Q: What does r2SCAN, for the best-conducting or the mean polarisation give for CoSbTe in Pmn21 (remark: above a zero of ε1 at 0.46 eV that is too damped to count)?
A: The energy of the lowest plasmon for the best-conducting or the mean polarisation is 18.57 eV.

Q: What does PBEsol, for the best-conducting or the mean polarisation give for YFe2SiC in Cmcm (wavelength: 633, thickness: 10)?
A: The energy of the lowest plasmon for the best-conducting or the mean polarisation is 18.18 eV.

Q: What does r2SCAN meta-GGA give for Ba4Ti3Si3O16 in Cm?
A: The net moment is 0.0 μB per atom.

Task: estimate the r2SCAN meta-GGA result for Ag₂BaCeO₄ in C2/m, #12.
Answer: density 5.81 g/cm³, energy above competing phases 49 meV/atom and cohesive energy 5.05 eV/atom

Task: estimate the r2SCAN+rVV10 result for Se6Br2 in C2.
Answer: field gradient Vzz at Br 73.30 10²¹ V/m², asymmetry η of the gradient at Br 0.18, quadrupole resonance frequency of ⁷⁹Br 275.0 MHz and quadrupole coupling of ⁷⁹Br 547.1 MHz

Q: What does r2SCAN meta-GGA give for LaTh in P4/mmm, #123?
A: The volume is 34 Å³ per atom.

Q: What does r2SCAN+rVV10 with independent particles and HSE06's gap, where absorption reaches 1 per μm give for KO₂Sc in R3̄m, #166 (remark: by direct transitions alone, 0.53 eV above the indirect gap)?
A: The photon energy at which absorption reaches 1 per μm is 5.90 eV.

Task: estimate the r2SCAN meta-GGA result for 2H-MoSe₂ in P6₃/mmc, #194.
Answer: density-of-states mass of the electrons 3.01 mₑ, electron mass in the lightest direction 0.66 mₑ, electron mass in the heaviest direction 0.96 mₑ, electrons' distance to the next band at their edge 0.61 eV, density-of-states mass of the holes 1.02 mₑ and hole mass in the lightest direction 1.04 mₑ
Experimentally, MoSe2 (1H monolayer, P63/mmc) has an electron mass of 0.8 m_e (monolayer, temperature dependence of Shubnikov-de Haas oscillation amplitude). Experimentally, MoSe2 (P63/mmc) has a hole mass of 0.6 m_e (monolayer, 80 K, micro-ARPES).